formula, space group, system, method, result, measured
MgZn2Se2Te, P3m1, -, HSE12s, calculated Eg^dir 1.517 eV, -
3R-GaSe, -, -0.8% axial strain in the [11-20] direction, rVV10, atomic volume 25.5 Å³/atom, unstrained GaSe (P63/mmc): volume 24.13 Å³/atom (diffraction)
cubic CsK2Sb, -, -, DFT-r2SCAN, a 8.647 Å; mass per unit volume 3.420 g cm⁻³; mean nearest-neighbour (NN) spacing 3.744 Å; minimum first-shell coordination distance d_min of K 3.744 Å; longest K bond length in the first coordination shell 3.744 Å, "a = 8.61 Å (DO3 type, cubic)"
Zr2NbIn, P4/mmm, -, DFT-PBEsol, resistivity ρ at 300 K 43.1 μΩ cm, -
PtAu2, P-3m1, -, PET-OMAD-S (machine-learned potential), atomic volume 16.2 Å³/atom, -
CaY2SnO6, R3, (10-10) in-plane biaxial strain of +4.5%, optB86b-vdW, calculated electronic band gap 3.34 eV, -
Nb4Se5STe2, P1, -, HSE06+D3(BJ), formation energy per atom -0.90 eV atom⁻¹, -
HfZr3CN3, Pmm2, -, HSE03, calculated electronic band gap 0.00 eV, -
AgCu2AuSn2, I4mm, -, DFT-HSE06, density of states N(E) averaged over approximately EF ± 0.2 eV 0.276 states/eV per atom, -
Nb2Ni3Co, R-3m, -, DFT-PBEsol, atomic volume 12.5 Å³/atom, -
KBaYWO6, F-43m, -, DFT-PBEsol, static dielectric constant 39.1, -
Ga2AlAsSb2, P3m1, +0.75% axial strain in the [0001] direction, DFT-PBEsol, "density of states N(E) averaged over approximately EF ± 0.2 eV 0.036 states/eV per atom; ΔE vs. the undeformed cell 0.475 meV/atom; σ (uniaxial, tension positive) 0.760 GPa", -